Simulation summary

| compound | space group | system | method | result | experimental value |
|---|---|---|---|---|---|
| 2H delafossite copper gallium oxide | - | (0001) plane strained biaxially by +1.5% | DFT (PBE) | lattice constant a 3.067 Å; lattice constant c 11.50 Å; density 5.860 g/cm³; mean distance to the nearest neighbour 1.912 Å; shortest distance from O to its first shell of neighbours 1.870 Å; longest distance from O to its first shell of neighbours 2.035 Å | unstrained CuGaO2 (R-3m): density = 6.034 g/cm³ (X-ray) |
| cesium thallium trichloride | Fm-3m, No. 225 | ε_[111] = -1%, uniaxial | r2SCAN meta-GGA | volume 34.8 Å³/atom | - |
| potassium sodium niobate | R3, No. 146 | - | PBE0 | calculated band gap 6.14 eV | - |
| copper indium oxide | P3m1, No. 156 | - | r²SCAN+D3(BJ)-ATM | energy of formation -1.00 eV/atom | - |
| CdMnTe2 | C2/m | - | MACE-MPA-0 (machine-learned potential) | energy of formation -0.23 eV/atom | - |
| LaYAl2O6 | I-42m, No. 121 | -3% (001) biaxial strain, out-of-plane dimension fixed | DFT (PBE) | calculated smallest direct gap 3.555 eV | - |
| Sr2BiNbO6 | Amm2, No. 38 | - | DFT (PBEsol) | mean electron mass 1.68 m_e | - |
| WMoS4 | P-6m2, No. 187 | - | rSCAN | calculated band gap 0.90 eV | WMoS4 (alloy, P63/mmc): band gap = 1.4 eV (photoluminescence at ambient conditions) |
| InGa2AlO6 | Cm | +1.5% biaxial strain in the (100) plane, other dimensions held | DFT (PBE) | energy relative to the unstrained cell 5.435 meV/atom; mean in-plane stress, positive in tension 5.219 GPa | - |
| AuBiSSe | R3m, No. 160 | at a pressure of 3 GPa | DFT (PBE) | calculated smallest direct gap 1.556 eV | - |
| HfTaN2 | Amm2, No. 38 | ε_[001] = +1%, uniaxial | DFT (PBEsol) | lattice constant a 5.468 Å; lattice constant b 9.061 Å; lattice constant c 5.299 Å; density 14.70 g/cm³; mean distance to the nearest neighbour 2.201 Å; shortest distance from Hf to its first shell of neighbours 2.219 Å | - |
| SnSiO4 | P21/c, No. 14 | (001) plane strained biaxially by -2.4% | PET-OMAD-S (machine-learned potential) | energy relative to the unstrained cell 15.00 meV/atom; mean in-plane stress, positive in tension -10.59 GPa | - |